* rock-salt TmTe (Fm-3m), 4f electrons in the valence: PBEsol+U (remark: without LO-TO splitting) highest Γ-point phonon frequency 111 1/cm; vs experiment: zone-centre TO phonon = 115 cm⁻¹ (IR reflectivity)
* InSb (indium antimonide): r2SCAN+rVV10 (remark: without LO-TO splitting) highest Γ-point phonon frequency 178 1/cm; vs experiment: highest zone-centre phonon = 179.6 cm⁻¹ (zincblende, 300 K, polarized micro-Raman)
* HgCr2S4 (mercury chromium sulfide) (Fd-3m): HSEsol (remark: without LO-TO splitting) highest Γ-point phonon frequency 398 1/cm
* CdTe (cadmium telluride): r2SCAN+rVV10 (remark: without LO-TO splitting) highest Γ-point phonon frequency 140 1/cm; vs experiment: highest zone-centre phonon = 141 cm⁻¹ (Raman scattering)
* α-sodium iridate: SCAN (remark: without LO-TO splitting) highest Γ-point phonon frequency 587 1/cm
* Na2Ti3O7 (sodium trititanate) (P2_1/m): LAK (remark: without LO-TO splitting) highest Γ-point phonon frequency 909 1/cm
* cadmium silicon phosphide chalcopyrite: vdW-DF-cx (remark: without LO-TO splitting) highest Γ-point phonon frequency 474 1/cm
* V4KO10 (Cmcm): PBE+U (remark: without LO-TO splitting) highest Γ-point phonon frequency 1041 1/cm
* ZnMn2O4 (I41/amd): revPBE+D3 (remark: without LO-TO splitting) highest Γ-point phonon frequency 648 1/cm; vs experiment: highest zone-centre phonon = 679 cm⁻¹ (tetragonal spinel, ceramic, 300 K, micro-Raman scattering)
* fluorite cadmium fluoride: rVV10 (remark: without LO-TO splitting) highest Γ-point phonon frequency 300 1/cm; vs experiment: highest zone-centre phonon = 315 cm⁻¹ (300 K, Raman scattering)
* covellite copper monosulfide: optB86b-vdW (remark: without LO-TO splitting) highest Γ-point phonon frequency 431 1/cm; vs experiment: CuS (P63/mmc): highest zone-centre phonon = 475 cm⁻¹ (film, Raman spectroscopy)
* zinc aluminate spinel: optB86b-vdW (remark: without LO-TO splitting) highest Γ-point phonon frequency 752 1/cm; vs experiment: highest zone-centre phonon = 758 cm⁻¹ (single crystal, Raman)
* Al2W3O12 (aluminum tungstate) (Pbcn): LAK (remark: without LO-TO splitting) highest Γ-point phonon frequency 1065 1/cm
* 413 MAX phase Ti4AlN3: optB88-vdW (remark: without LO-TO splitting) highest Γ-point phonon frequency 602 1/cm; vs experiment: highest zone-centre phonon = 592 cm⁻¹ (300 K, Raman scattering)
* MgO (Fm-3m): optB88-vdW (remark: without LO-TO splitting) highest Γ-point phonon frequency 382 1/cm; vs experiment: highest zone-centre phonon = 396.5 cm⁻¹ (rocksalt, single crystal, 295 K, infrared reflectance)
* double perovskite cesium sodium iron chloride (Fm-3m): BLYP (remark: without LO-TO splitting) highest Γ-point phonon frequency 250 1/cm; vs experiment: highest zone-centre phonon = 299.7 cm⁻¹ (single crystal, 110 K, polarised Raman scattering)
* 1T-titanium diselenide (P-3m1): BLYP (remark: it relaxed far from the starting structure; without LO-TO splitting) highest Γ-point phonon frequency 267 1/cm
* rock-salt barium oxide (Fm-3m): r2SCAN+D4 (remark: without LO-TO splitting) highest Γ-point phonon frequency 106 1/cm; vs experiment: highest zone-centre phonon = 146 cm⁻¹ (infrared TO mode)
* fluorite-type strontium chloride: r2SCAN0 (remark: without LO-TO splitting) highest Γ-point phonon frequency 185 1/cm
* hcp magnesium (P6_3/mmc): PBE+D3 (remark: without LO-TO splitting) highest Γ-point phonon frequency 273 1/cm; vs experiment: highest zone-centre phonon = 7.23 THz (hcp, 290 K, Γ3+ mode, from force-constant fit to measured phonon data)
* zinc-blende boron phosphide (F-43m): BEEF-vdW (remark: without LO-TO splitting) highest Γ-point phonon frequency 803 1/cm; vs experiment: highest zone-centre phonon = 794 cm⁻¹ (zinc blende, 300 K, Raman scattering)
* cubic cesium silver bismuth bromide: r2SCAN-L (remark: without LO-TO splitting) highest Γ-point phonon frequency 173 1/cm; vs experiment: highest zone-centre phonon = 175 cm⁻¹ (single crystal, Raman spectroscopy at 532 nm)
* AlAs (aluminum arsenide): vdW-DF2 (remark: without LO-TO splitting) highest Γ-point phonon frequency 329 1/cm; vs experiment: highest zone-centre phonon = 363 cm⁻¹ (zinc blende, Raman)
* calcite-type iron borate (R-3c): BLYP (remark: without LO-TO splitting) highest Γ-point phonon frequency 1138 1/cm